monoclinic In3AgLa2 [Cm, No. 8] was studied in SevenNet-l3i5 (machine-learned potential), where its bulk modulus equals 47 GPa.
Within PET-OMat-S (machine-learned potential), rhombohedral Pb7SSe5Te [R3m, No. 160] is found to have a bulk modulus of 42 GPa.
triclinic SnCsTe2S [P1, No. 1] was studied in PBEsol, where its bulk modulus equals 15 GPa.
hexagonal AgCaSb [P6_3mc, No. 186] was studied in r2SCAN, where its bulk modulus equals 55 GPa.
trigonal Bi2In2S5 [P-3m1, No. 164] was studied in rVV10, where its bulk modulus equals 44 GPa.
trigonal Rb6OPo2 [P-3m1, No. 164] was studied in PBEsol, where its bulk modulus equals 14 GPa.
Within AFQMC, SrSiO3 [Pm-3m] (at 10 GPa) is found to have a bulk modulus of 273 GPa. In experiments on SrSiO3 (Pm-3m) at ambient pressure, the bulk modulus is 211 GPa (diamond-anvil cell P-V data).
Within PET-MAD-S 1.6 (machine-learned potential), monoclinic Al4In2N3P3 [Cm, No. 8] is found to have a bulk modulus of 113 GPa.
rhombohedral B7NP6 [R3, No. 146] was studied in PBEsol, where its bulk modulus equals 186 GPa.
Within PBEsol, orthorhombic Cd2MgS2Se [Imm2, No. 44] is found to have a bulk modulus of 57 GPa.
rhombohedral NbTaAgLiO6 [R3, No. 146] was studied in LDA, where its bulk modulus equals 152 GPa.
Sn3S4Se2 [P3m1] was studied in MACE-MPA-0+D3(BJ) (machine-learned potential), where its bulk modulus equals 35 GPa.